[r²SCAN] Zr5Te4(110) surface (I4/m), 15.2 Å slab: surface formation energy = 0.5 J m⁻²
[GGA-PBEsol] Sr3Sn2O7 (Cmcm), Nb substituting for Sn, 1 in 4 (remark: doubtful): total spin moment per cell = 0.372 μB, largest local spin magnetic moment μ_spin = 0.270 μB
[AM05] InNi2Sb(100) surface (Pmn2_1), 7.6 Å slab: N(E) within ~0.2 eV of EF = 0.555 states/eV per atom
[MS2] HfSe2 (hafnium diselenide), two-dimensional structure: E_vac − E_VBM = 5.8 eV
[GGA-PBE] CrSiTe3 (chromium silicon telluride) (R-3): net magnetization = 0.6 μ_B/atom; vs experiment: saturation moment per atom = 0.572 μB (single crystal, 2 K, SQUID magnetometry)
[PET-MAD-S 1.6 (machine-learned potential)] beta-molybdenum disilicide, substitutional W on the Mo site, substitution level 1/9: substitution energy = 0.6 eV
[GGA-PBEsol] ScInN2 (P2/m): atomic volume = 12 Å3/atom
[HSE06@PBE] strontium carbide-II (C2/c): calculated widest gap in the density of states around EF = 3.433 eV, calculated E_LUMO − E_HOMO = 3.433 eV
[CHGNet 0.3.0 (machine-learned potential)] CuBi (P63/mmc), (10-10) surface, 15.0 Å film: surface formation energy = 0.4 J m⁻²
[DFT-LDA] SnVS4 (P2/m), substitutional Sb on the Sn site, substitution level 1/4 (remark: not the ground state): N(E) within ~0.4 eV of EF = 0.530 states/eV per atom, total spin moment per cell = 0.009 μB, largest local spin magnetic moment μ_spin = 0.666 μB
[GGA-PBE] ScAlN2 (P3m1), (11-20) surface, 10.0 Å film: electron affinity (EA) = 2.1 eV
[rigid-ion Morse (force field)] SnZn2GeO6 (Ima2) (remark: doubtful: the cell and its end members may not have kept one structure): energy relative to the composition-weighted average of ZnGeO3 and ZnSnO3 in their Ibam forms = -2.260 meV per atom
[LAK] LaNi2B2C (lanthanum nickel borocarbide) (I4/mmm): N(E) within ~0.4 eV of EF = 0.337 states/eV per atom
[PET-OMat-S (machine-learned potential)] Si3C (R3m): atomic volume = 15 Å3/atom
[MACE-MPA-0 (machine-learned potential)] Zn4TeSSe2 (Pm): atomic volume = 24 Å3/atom
[HSE06@PBE] ordered Zr0.5Hf0.5O2(001) surface (P2/c), 5.3 Å slab: calculated E_gap = 5.5 eV